LuRh4B4 (P42/nmc): calculated and measured properties

Band gap: lab: 0 eV (a metal, no gap) | calculated: PBE 0.00 eV; r2SCAN 0.00 eV